{"formula": "KGaSnSe4", "sg": "I222", "case": "on the r2SCAN+rVV10 structure", "xc": "G0W0 from HSE06", "calculated least direct gap [eV]": 3.53, "lab value": "KGaSnSe4 (γ, cubic, Pa-3): band gap 2.1 eV"}
{"formula": "rock-salt CaTe", "sg": "Fm3̄m, #225", "xc": "OFR2", "volume [Å³ per atom]": 31.4, "lab value": "volume 31.93 Å³/atom (diffraction)"}
{"formula": "Ge3 Ni1 Y1", "sg": "Cmmm, #65", "xc": "vdW-DF3-opt2", "volume [Å³ per atom]": 17.9}
{"formula": "Pt3 Tm1", "sg": "Pm3̄m, #221", "xc": "PBE0", "lattice constant a [Å]": 4.050, "lab value": "a = 4.04 Å (X-ray powder diffraction)"}